Compound & System & experiment & Functional & Atomic volume [Å3/atom] \\
\hline
calcite-type GaBO3 & -2.4% (0001) biaxial strain & unstrained GaBO3 (R-3c): volume = 8.53 Å³/atom (100 K, diffraction) & PET-MAD-S 1.6 (machine-learned potential) & 8.3 \\